Simulation summary

Formula; Symmetry; Case; observed; Method; Result
L10 CuAu; -; -; -; r2SCAN; average DOS within approximately ±0.2 eV of the Fermi level 0.281 states/eV per atom
RuIr; P-3m1; -; -; r2SCAN; "average DOS within approximately ±0.2 eV of the Fermi level 0.813 states/eV per atom; average Fermi velocity 5.607 10⁵ m/s"
TaGa3; I4/mmm; -; -; r2SCAN; "average DOS within approximately ±0.2 eV of the Fermi level 0.158 states/eV per atom; VRH shear modulus G 90.87 GPa; Hill-averaged Young's modulus 224.8 GPa; C11 258.5 GPa; C12 109.8 GPa; C13 69.10 GPa"
breithauptite (NiSb); P63/mmc; -; -; PBEsol; "average DOS within approximately ±0.2 eV of the Fermi level 0.503 states/eV per atom; average Fermi velocity 6.212 10⁵ m/s; VRH shear modulus G 56.45 GPa; Hill-averaged Young's modulus 147.8 GPa; C11 196.0 GPa; C12 105.4 GPa"
shandite Sn2Rh3S2; -; -; -; LDA; average DOS within approximately ±0.2 eV of the Fermi level 0.566 states/eV per atom
CaC2-type YC2; -; at 12 GPa; -; PBE; "average DOS within approximately ±0.2 eV of the Fermi level 0.242 states/eV per atom; average Fermi velocity 9.766 10⁵ m/s"
B2 YZn; -; -; -; PBE+SOC; "average DOS within approximately ±0.2 eV of the Fermi level 1.151 states/eV per atom; average Fermi velocity 2.869 10⁵ m/s"
L12 Rh3Nb; -; -; -; r2SCAN; "average DOS within approximately ±0.2 eV of the Fermi level 0.526 states/eV per atom; average Fermi velocity 5.550 10⁵ m/s"
ScH2; Fm-3m, No. 225; keeping the TiH2 lattice; -; r2SCAN; "average DOS within approximately ±0.2 eV of the Fermi level 0.180 states/eV per atom; average Fermi velocity 6.842 10⁵ m/s; free-carrier plasma energy averaged over all directions 5.635 eV; directionally averaged resistivity–mean free path product 10.77 10⁻¹⁶ Ω m²"
Pt; Fm-3m; -; plasma energy 5.15 eV (Drude fit by eye to infrared optical constants); PW91; "average DOS within approximately ±0.2 eV of the Fermi level 1.810 states/eV per atom; average Fermi velocity 4.264 10⁵ m/s; free-carrier plasma energy averaged over all directions 8.809 eV; directionally averaged resistivity–mean free path product 3.510 10⁻¹⁶ Ω m²"
Ga2NP; R3m, No. 160; keeping the Al2NP lattice; -; PBE; average DOS within approximately ±0.2 eV of the Fermi level 0.078 states/eV per atom
TaRuCo2; P4/mmm; -; -; PBEsol; "average DOS within approximately ±0.2 eV of the Fermi level 1.030 states/eV per atom; average Fermi velocity 3.232 10⁵ m/s; VRH shear modulus G 139.5 GPa; Hill-averaged Young's modulus 359.5 GPa; C11 401.8 GPa; C12 256.4 GPa"